DFT results

Cu2ScInS3Te (P1) by PBEsol (remark: doubtful) => static relative permittivity 15.2
GaBr2I (P6_3/mmc) by PBEsol (remark: doubtful) => static relative permittivity 15.2
KP3 (I4/mcm) by PBEsol (remark: doubtful) => static relative permittivity 9.4
TiSi6C7 (R3m) by PBEsol => static relative permittivity 13.3
CaPtAs2O8 (C2/m) by r²SCAN => static relative permittivity 15.7
Ba2Cu2O3 (C2/m) by r²SCAN => static relative permittivity 10.0
NaAgGa2S2Te2 (C2) by r²SCAN => static relative permittivity 10.2
BaB2SnO6 (R-3), (0001) in-plane biaxial strain of -1.5% by PBEsol => static relative permittivity 10.7; vs expt.: unstrained BaB2SnO6 (dolomite type, R-3): static permittivity 8.5 (ceramic, at 1 MHz)
ZrTiGe2O8 (I-4) by r²SCAN => static relative permittivity 23.5
Mg2Cd3S3Se2 (R3m) by r²SCAN => static relative permittivity 8.2
Zn2GeSiN4 (I-42m) by PBEsol => static relative permittivity 10.0
Mg2ZnCdSe4 (Cm) by PBEsol => static relative permittivity 8.8
CsBrF2 (R-3m), (0001) in-plane biaxial strain of -0.75% by r²SCAN => static relative permittivity 6.6
CsHS3 (P2_1) by r²SCAN => static relative permittivity 6.2
HfTiGe2O8 (I-4), 8 GPa by r²SCAN => static relative permittivity 21.9
SrSeF6 (C2/m) by PBEsol => static relative permittivity 8.5
Mg2SnO4 (Cmc21) by PBEsol => static relative permittivity 14.8; vs expt.: Mg2SnO4 (alloy, Fd-3m): static permittivity 7.6 (microwave cavity)
Li2ThSnSe4 (P2/m), -3% biaxial strain in the (001) plane, other dimensions held by r²SCAN (remark: doubtful) => static relative permittivity 33.0
Sr3Ca3GeO8 (C2/m) by r²SCAN => static relative permittivity 15.8
CdAlAsSe (R3m) by r²SCAN => static relative permittivity 10.3
HP-bismuth trioxide (P31c), (0001) in-plane biaxial strain of +1.6% by r²SCAN => static relative permittivity 36.8; vs expt.: unstrained Bi2O3 (P21/c): static permittivity 18.2 (298 K, at 2 MHz)
CuAl2Se3I (Cm), 2 GPa by PBEsol (remark: doubtful) => static relative permittivity 8.9
Al7P4As3 (R3) by PBEsol => static relative permittivity 11.0
Na6OSe2 (P-3m1) by PBEsol => static relative permittivity 15.3
ordered Cd0.2Zn0.8S (R3m) by r²SCAN => static relative permittivity 8.7
10H-carborundum (P3m1), 12 GPa by PBEsol => static relative permittivity 10.4; vs expt.: SiC (4H, P63mc): static permittivity 10 (298 K, undoped)
Cd5MgS4Te2 (Pmm2) by r²SCAN (remark: doubtful) => static relative permittivity 9.4
AgAlSnSe4 (I-4) by r²SCAN => static relative permittivity 9.6
BaZn2O3 (Immm) by r²SCAN => static relative permittivity 24.3
BaCaZnAs2 (Cmc2_1) by PBEsol (remark: doubtful) => static relative permittivity 19.8
ordered Cs0.5Na0.5Br (R-3m), 3 GPa by PBEsol => static relative permittivity 5.4
HfZr2TiO8 (P-42m), (100) in-plane biaxial strain of +0.5% by r²SCAN => static relative permittivity 29.8